AgSeVO5 (#57), +1.5% biaxial strain in the (100) plane, other dimensions held | PBEsol | computed minimum direct band gap: 0.423 eV
rock-salt LiCl (Fm-3m), +1% biaxial strain in the (001) plane | PBEsol | elastic strain energy: 0.682 meV/atom | mean in-plane stress (negative in compression): 0.656 GPa
CuGaBS4 (I-4) | WC | DOS near EF (about ±0.2 eV): 0.495 states/eV per atom
Tl (P63/mmc) | r2SCAN+D3(BJ) | frequency of the lowest Γ-point optical mode (negative values denote imaginary frequencies): 32.75 cm^-1
rock-salt scandium arsenide (#225) | r2SCAN | mean atomic volume: 20.6 Å3/atom [observed: volume 20.39 Å³/atom (diffraction)]
Lu2ScGa9 (P-3m1) | PBE | mean atomic volume: 18.4 Å3/atom
NbSSe (#186) | optB88-vdW | formation energy per atom: -1.06 eV atom⁻¹
Co9NbTaTi (#99), +1.6% biaxial strain in the (001) plane | PBEsol (remark: doubtful) | elastic strain energy: 6.586 meV/atom
MnVS2Se2 (P-6m2) | r2SCAN+rVV10 (remark: not the ground state) | computed band gap: 0.00 eV
TiSnS2Se2 (P3m1), -3% biaxial strain in the (0001) plane | PBE+D3(BJ) | a-axis length: 3.498 Å | c lattice constant: 11.96 Å | density: 5.093 g/cc | average nearest-neighbor distance: 2.522 Å | shortest center-to-vertex distance in the S coordination polyhedron: 2.414 Å | distance from sulfur to the furthest atom in its first coordination sphere: 2.541 Å
Hf2YKO6 (#123) | PBEsol | electron effective mass: 0.50 m₀
Zr3STe5 (#156), -3% biaxial strain in the (0001) plane | PBE+D3(BJ) | DOS near EF (about ±0.2 eV): 0.378 states/eV per atom | elastic strain energy: 14.48 meV/atom | mean in-plane stress (negative in compression): -3.040 GPa
SnGe (#119) | PBEsol | DOS near EF (about ±0.2 eV): 0.427 states/eV per atom
MnFeCr4S8 (F-43m) | SevenNet-0 (machine-learned potential) (remark: not the ground state) | aggregate compressional wave velocity VP: 4.450 km s⁻¹ | transverse acoustic velocity vT in polycrystalline form: 2.495 km s⁻¹ | Debye temperature ΘD from the average sound velocity: 316.1 K
ZrHf2Se6, sheet, -3% biaxial strain in its plane | SevenNet-l3i5 (machine-learned potential) | elastic strain energy: 18.05 meV/atom | avg. in-plane σ2D (tension > 0): -2.489 N/m
CoNa3K3O4 (#186) | PBE+U | max. atomic spin moment ms: 2.620 μ_B